Simulation summary

Formula	Symmetry	System	experiment	Functional	Remark	Result
(1̄11)-oriented monoclinic ZrO₂ after surface hydroxylation (4.5 × 10¹⁴ OH/cm² in bridging sites)	-	C atom (bonded to O and 2 C, and to O of the surface) of intact adsorbed acetylacetone (enol), areal coverage of 0.75 per square nanometer	-	HSE06 ΔSCF on r2SCAN+rVV10 geometries	not checked against measurements; at best metastable, as a reacted form is lower; a bond of the surface opens	C 1s CLS (ref. C in gas-phase acacH, bonded to O and 2 C, heavy-neighbour distances 1.25, 1.43 and 1.50 Å) -0.01 eV
vacuum-separated Hf₀.₅Zr₀.₅O₂ (101) slab containing 8 cation planes and constructed from the non-centrosymmetric orthorhombic structure (space group Pca2_1)	-	polar axis c, Hf and Zr in alternate planes, in-plane lattice relaxed, with areas as cut, with 1 × (OH⁻ added on the positive face and H⁺ added on the negative face) per 37 Å² cell	-	r2SCAN on r2SCAN+rVV10 geometries	not checked against measurements; rough, as the bare film leaves this phase	ΔE per surface charge pair added by H₂O uptake, vs. the bare slab (negative if favorable) -0.089 eV
corundum (alumina)	-	As substituting for Al (AsAl), net charge 0 e	-	DFT-r2SCAN	-	O Bader charge (mean of 3 atoms, 4.2 Å from defect centre) -1.67 e; O Bader charge (mean of 2 atoms, 5.0 Å from defect centre) -1.67 e
pre-reaction complex in the gas-phase reaction of MoOF₄ with cyclo[OSiH₂OSiH₂OSiH₂OSiH₂] to give MoO(OSiH₂OSiH₂OSiH₂OSiH₂F)F₃	-	singlet; second reactant: a molecular model of a siloxane ring of four Si; surface modeled: silica	-	ωB97X-D3(BJ)	-	Mo-F internuclear distance for the bond broken in going from reactants to products 1.86 Å; Mayer bond order (MBO) of the Mo–F bond cleaved during the reaction 0.86; Si-O internuclear distance for the bond broken in going from reactants to products 1.68 Å; Mayer bond order (MBO) of the Si–O bond cleaved during the reaction 0.92; Mo-O internuclear distance for the bond formed in going from reactants to products 2.43 Å; MBO of the Mo–O bond that forms in the reaction 0.21
diamond cubic silicon	-	Tc interstitial (Tcᵢ), charge +1, atom: Tc with 10 Si at 2.43 to 2.74 Å, part of the defect	-	r2SCAN ΔSCF	such values missed their lab check, which had only other elements; one k-point can split like atoms by about 0.3 eV; less sure, as charge may have moved towards the hole	Tc 3d binding energy minus that of technetium substituting for silicon in charge state -1 1.76 eV; core-hole screening contribution to the Tc 3d binding-energy shift with respect to substitutional Tc_Si with charge -1 -0.11 eV
HfO2	Pca21	interstitial Co	-	r2SCAN with HSE06 band edges	a lower state may be missing	zero-phonon line energy E_ZPL for capture of an electron by the defect with charge +2 3.49 eV; E_rel (e⁻ capture at q = +2) 1.22 eV; mean energy of the phonons coupled to electron capture by a center of charge +2 69 meV; lower-bound estimate of the Huang–Rhys parameter S for electron trapping in charge state +2 17.6; classical barrier for electron capture by multiphonon emission at a center of charge +2 1.06 eV; emission linewidth at 300 K for electron capture by the +2 charge state 0.73 eV
rhodium aluminide	Pm3̄m	-	formation enthalpy -212.7 kJ/mol, or -1.102 eV/atom (powder, direct synthesis calorimetry)	DFT-r2SCAN	-	ΔH_f -1.17 eV per atom
the reaction Si(CH3)3(N(C(CH3)(NCH3))(CH3))* → Me-amd* + Si(CH3)3* on Ru(0001)	-	Me-amd: N,N'-dimethylacetamidinate	-	harmonic transition-state theory on RPBE//rev-vdW-DF2	-	log10 of the site-normalized backward rate constant in s⁻¹ at unit coverages, 300 °C -7.9; log10 of the reactive uptake coefficient per gas-surface collision at T = 300 °C -23.5
the reaction Zn(C2H5)2* → Zn(C2H5)* + C2H5* on Ir(111)	-	-	-	harmonic transition-state theory on rev-vdW-DF2	this method missed its lab check on barriers; it probably has a faster way to split; further bonds break past the saddle	log10(k_1/s⁻¹), forward step, T = 200 °C 12.2; log10(k_1/s⁻¹), forward step, T = 300 °C 12.2; log10(k_1/s⁻¹), forward step, T = 400 °C 12.3; log10 of the site-normalized backward rate constant in s⁻¹ at unit coverages, 300 °C 4.2; log10 of the reactive uptake coefficient per gas-surface collision at T = 300 °C 0.0
α-cristobalite SiO2(101) with 4.9 single silanols per nm²	-	band of the antisymmetric N-C stretch of CH3 bonded to N (mixed with the rock of CH3 bonded to N; skeletal bend at Si bonded to C, two N and O; the lower in wavenumber of 2 such; one mode per cell) at the reacting site after the step O-H* + SiMe2(NMe2)2 → O-SiMe(NMe2)2* + CH4, 1.6 nm² cell	-	DFT-PBEsol	such values missed their lab check in r2SCAN+rVV10; the product may have lower forms	wave number (harmonic) 1147 cm⁻¹
amorphous phase of In-Ga-Zn-O with 1:3:6 cation stoichiometry	-	O atom (bonded to 1 In, 1 Ga and 1 Zn; 2.72 Å from the defect) at an O vacancy holding two H (charge 0; as two H on metals; the missing O was bonded to 1 In, 1 Ga and 1 Zn; nearest metals Ga at 2.2 Å, Zn at 2.2 Å, In at 2.3 Å, Zn at 3.3 Å and Zn at 3.5 Å)	-	DFT-r2SCAN	such values missed their lab check; a learned potential made the glass	¹⁷O quadrupolar coupling constant C_Q 4.05 MHz; quadrupolar asymmetry 0.79
amorphous indium zinc oxide with an atomic In:Zn ratio of 5:1	-	In atom (bonded to 5 O at 2.05 to 2.23 Å) (the lower in coupling of 2 such), no defects, quench #2	-	r2SCAN with semicore states	such values missed their lab check, which had only other elements; a learned potential made the glass	indium-115 quadrupolar coupling C_Q 194 MHz